| crystal | space group | system | functional | remark | result | observed |
|---|---|---|---|---|---|---|
| Sc<sub>3</sub>Y<sub>2</sub>Ga<sub>2</sub>N<sub>7</sub> | R3m | - | r2SCAN | - | lattice parameter a 3.237 Å; lattice parameter c 54.43 Å; mass density 5.549 g/cm³; mean distance to the closest neighbouring atom 2.252 Å; minimum first-shell distance around Y 2.349 Å; distance from Y to its farthest first-shell neighbor 2.375 Å | - |
| CdZn<sub>6</sub>Te<sub>7</sub> | R3m | - | r2SCAN | - | lattice parameter a 4.363 Å; lattice parameter c 75.06 Å; mass density 5.628 g/cm³; mean distance to the closest neighbouring atom 2.657 Å | - |
| MgV<sub>4</sub>Co<sub>5</sub> | P4/mmm | - | r2SCAN | - | lattice parameter a 2.896 Å; lattice parameter c 14.76 Å; mass density 7.013 g/cm³; mean distance to the closest neighbouring atom 2.477 Å | - |
| CrMnAs | P4/nmm | - | PBEsol | doubtful | lattice parameter a 3.581 Å; lattice parameter c 6.095 Å; mass density 7.728 g/cm³; mean distance to the closest neighbouring atom 2.469 Å | - |
| HfTeSe<sub>4</sub> | P2/m | - | r2SCAN+rVV10 | - | lattice parameter a 6.167 Å; cell parameter along the b axis 3.837 Å; lattice parameter c 6.791 Å; mass density 6.428 g/cm³; mean distance to the closest neighbouring atom 2.699 Å; conventional unit cell angle β 90.75 degrees | - |
| CaPt<sub>4</sub>Ag | F-43m | - | PBEsol | - | lattice parameter a 7.484 Å; mass density 14.71 g/cm³; mean distance to the closest neighbouring atom 2.796 Å | - |
| Ba<sub>2</sub>SrLu<sub>4</sub>O<sub>9</sub> | R32 | - | r2SCAN | - | lattice parameter a 5.973 Å; lattice parameter c 24.87 Å; mass density 7.822 g/cm³; mean distance to the closest neighbouring atom 2.264 Å; minimum first-shell distance around Ba 2.743 Å; distance from Ba to its farthest first-shell neighbor 2.779 Å | - |
| RhCo6Pt | P4/mmm | - | PBEsol | - | lattice parameter a 3.600 Å; lattice parameter c 7.183 Å; mass density 11.62 g/cm³; mean distance to the closest neighbouring atom 2.534 Å; minimum first-shell distance around Rh 2.530 Å; distance from Rh to its farthest first-shell neighbor 2.546 Å | - |
| Ta<sub>2</sub>MoSe<sub>4</sub>Te<sub>2</sub> | P3m1 | (0001) plane strained biaxially by +1.5% | r2SCAN+rVV10 | - | lattice parameter a 3.526 Å; lattice parameter c 20.62 Å; mass density 7.693 g/cm³; mean distance to the closest neighbouring atom 2.648 Å; minimum first-shell distance around Te 2.718 Å; distance from Te to its farthest first-shell neighbor 2.720 Å | - |
| CaMnAsH | P4/nmm | under 15 GPa pressure | PBEsol | - | lattice parameter a 3.681 Å; lattice parameter c 7.362 Å; mass density 5.690 g/cm³; mean distance to the closest neighbouring atom 2.228 Å; minimum first-shell distance around As 2.338 Å; distance from As to its farthest first-shell neighbor 2.338 Å | - |
| alpha-Bi<sub>2</sub>Se<sub>3</sub> | - | uniaxial strain ∥ [1-100]: -1.5% | HSE06+D3 | - | lattice parameter a 4.091 Å; lattice parameter c 29.67 Å; mass density 7.514 g/cm³; mean distance to the closest neighbouring atom 2.873 Å; minimum first-shell distance around Bi 2.826 Å; distance from Bi to its farthest first-shell neighbor 3.064 Å | unstrained Bi2Se3 (R-3m): density 7500 kg/m³; unstrained Bi2Se3 (Sb2Te3 type, R-3m): a = 4.14, c = 28.6 Å |
| Ta3NbRu4 | I4/mmm | +0.8% uniaxial strain along [110] | r2SCAN | - | lattice parameter a 4.324 Å; lattice parameter c 13.62 Å; mass density 13.56 g/cm³; mean distance to the closest neighbouring atom 2.715 Å; minimum first-shell distance around Ta 2.678 Å; distance from Ta to its farthest first-shell neighbor 3.401 Å | - |
| Cd3Mg3S2Se4 | P3m1 | -2% uniaxial strain along [11-20] | HSE06 | - | lattice parameter a 4.230 Å; lattice parameter c 20.62 Å; mass density 4.168 g/cm³; mean distance to the closest neighbouring atom 2.543 Å; minimum first-shell distance around Mg 2.441 Å; distance from Mg to its farthest first-shell neighbor 2.580 Å | - |
| Sn<sub>5</sub>SSe<sub>3</sub>Te | R3m | under 3 GPa pressure | PBEsol | - | lattice parameter a 4.164 Å; lattice parameter c 50.66 Å; mass density 6.484 g/cm³; mean distance to the closest neighbouring atom 2.916 Å; minimum first-shell distance around Se 2.926 Å; distance from Se to its farthest first-shell neighbor 2.933 Å | - |
| SnTi<sub>3</sub>C<sub>2</sub>Se<sub>2</sub> | P3m1 | under 4 GPa pressure | r2SCAN | - | lattice parameter a 3.284 Å; lattice parameter c 12.79 Å; mass density 6.177 g/cm³; mean distance to the closest neighbouring atom 2.302 Å; minimum first-shell distance around Sn 2.460 Å; distance from Sn to its farthest first-shell neighbor 2.460 Å | - |
| Mg2RhAl3 | R-3m | at 20 GPa | r2SCAN | - | lattice parameter a 4.992 Å; lattice parameter c 11.98 Å; mass density 4.481 g/cm³; mean distance to the closest neighbouring atom 2.593 Å; minimum first-shell distance around Al 2.462 Å; distance from Al to its farthest first-shell neighbor 2.926 Å | - |
| Cs<sub>2</sub>Rh<sub>2</sub>NiS<sub>4</sub> | Fmmm | - | r2SCAN | - | lattice parameter a 6.098 Å; cell parameter along the b axis 10.15 Å; lattice parameter c 14.92 Å; mass density 4.734 g/cm³; mean distance to the closest neighbouring atom 2.541 Å | - |
| Ag2CuInS4 | I-42m | +0.8% biaxial strain in the (001) plane | r2SCAN | - | lattice parameter a 5.505 Å; lattice parameter c 11.62 Å; mass density 4.927 g/cm³; mean distance to the closest neighbouring atom 2.348 Å; minimum first-shell distance around Ag 2.490 Å; distance from Ag to its farthest first-shell neighbor 2.490 Å | - |
| ordered Si<sub>0.75</sub>Ge<sub>0.25</sub>C | Amm2 | under 6 GPa pressure | HSE06 | - | lattice parameter a 3.084 Å; cell parameter along the b axis 7.422 Å; lattice parameter c 7.559 Å; mass density 3.934 g/cm³; mean distance to the closest neighbouring atom 1.859 Å; minimum first-shell distance around C 1.848 Å | - |
| Mn3NbZn8 | P3m1 | at 10 GPa | PBEsol | - | lattice parameter a 4.771 Å; lattice parameter c 7.686 Å; mass density 8.558 g/cm³; mean distance to the closest neighbouring atom 2.463 Å | - |
| MnFe<sub>5</sub>Pd<sub>2</sub> | Pmmm | (001) plane strained biaxially by -2% | r2SCAN | - | lattice parameter a 4.052 Å; cell parameter along the b axis 4.106 Å; lattice parameter c 6.332 Å; mass density 8.623 g/cm³; mean distance to the closest neighbouring atom 2.547 Å; minimum first-shell distance around Fe 2.513 Å | - |
| C<sub>34</sub>H<sub>24</sub>S<sub>2</sub> | C2/c | - | r2SCAN+D3(BJ) | - | lattice parameter a 27.55 Å; cell parameter along the b axis 5.420 Å; mass density 1.414 g/cm³; mean distance to the closest neighbouring atom 1.155 Å; conventional unit cell angle β 117.4 degrees | a = 27.808, b = 5.522, c = 17.863 Å (93.1 K, X-ray diffraction, on the paper's own axes) |
| As<sub>2</sub>S<sub>3</sub> | P-1 | (001) plane strained biaxially by +1% | HSE06+D3 | - | lattice parameter a 5.849 Å; cell parameter along the b axis 8.945 Å; lattice parameter c 10.56 Å; mass density 3.125 g/cm³; mean distance to the closest neighbouring atom 2.253 Å; minimum first-shell distance around As 2.248 Å | As2S3 (P-1): a = 5.758, b = 8.717, c = 10.268 Å (single crystal, single-crystal X-ray diffraction, on the paper's own axes); unstrained As2S3 (orpiment, P21/c): density 3.49 g/cm³ (from X-ray cell) |
| PtCo3Ga4 | R3 | no spin | r2SCAN | - | lattice parameter a 6.619 Å; lattice parameter c 8.102 Å; mass density 10.55 g/cm³; mean distance to the closest neighbouring atom 2.403 Å | - |
| Ti<sub>2</sub>ZrMoSe<sub>8</sub> | C2/m | - | r2SCAN+rVV10 | - | lattice parameter a 12.31 Å; cell parameter along the b axis 7.161 Å; lattice parameter c 6.201 Å; mass density 5.557 g/cm³; mean distance to the closest neighbouring atom 2.568 Å; conventional unit cell angle β 90.23 degrees | - |
| Sr<sub>2</sub>NiO<sub>2</sub>Br<sub>2</sub> | I4/mmm | FM ordering | rev-vdW-DF2 | - | lattice parameter a 3.911 Å; lattice parameter c 17.94 Å; mass density 5.153 g/cm³; mean distance to the closest neighbouring atom 2.476 Å | - |
| Ti<sub>3</sub>Co<sub>2</sub>Cu<sub>2</sub> | I4/mmm | under 6 GPa pressure | PBEsol | - | lattice parameter a 2.949 Å; lattice parameter c 20.00 Å; mass density 7.418 g/cm³; mean distance to the closest neighbouring atom 2.496 Å; minimum first-shell distance around Co 2.472 Å; distance from Co to its farthest first-shell neighbor 2.949 Å | - |
| LaYPt<sub>4</sub>Ni<sub>6</sub> | Immm | FM ordering | PBEsol | - | lattice parameter a 5.082 Å; cell parameter along the b axis 8.241 Å; lattice parameter c 8.813 Å; mass density 12.24 g/cm³; mean distance to the closest neighbouring atom 2.586 Å | - |
| ordered InAs<sub>0.2</sub>Sb<sub>0.8</sub> | R3m | (0001) plane strained biaxially by +4.5% | r2SCAN | - | lattice parameter a 4.783 Å; lattice parameter c 54.65 Å; mass density 5.227 g/cm³; mean distance to the closest neighbouring atom 2.807 Å; minimum first-shell distance around Sb 2.841 Å; distance from Sb to its farthest first-shell neighbor 2.898 Å | - |
| Ta<sub>2</sub>SnO<sub>6</sub> | C2/c | - | HSE06 | - | lattice parameter a 17.27 Å; cell parameter along the b axis 4.866 Å; lattice parameter c 5.567 Å; mass density 8.188 g/cm³; mean distance to the closest neighbouring atom 1.929 Å; conventional unit cell angle β 91.59 degrees | - |
| MnFeCo<sub>3</sub>Ni<sub>3</sub> | Cccm | (001) plane strained biaxially by -1% | r2SCAN | - | lattice parameter a 6.822 Å; cell parameter along the b axis 7.152 Å; lattice parameter c 7.289 Å; mass density 8.661 g/cm³; mean distance to the closest neighbouring atom 2.456 Å; minimum first-shell distance around Fe 2.471 Å | - |
| TiTa<sub>5</sub>Ge<sub>3</sub> | R3 | (0001) plane strained biaxially by -0.8% | r2SCAN | - | lattice parameter a 5.686 Å; lattice parameter c 17.17 Å; mass density 12.13 g/cm³; mean distance to the closest neighbouring atom 2.615 Å; minimum first-shell distance around Ti 2.599 Å; distance from Ti to its farthest first-shell neighbor 2.837 Å | - |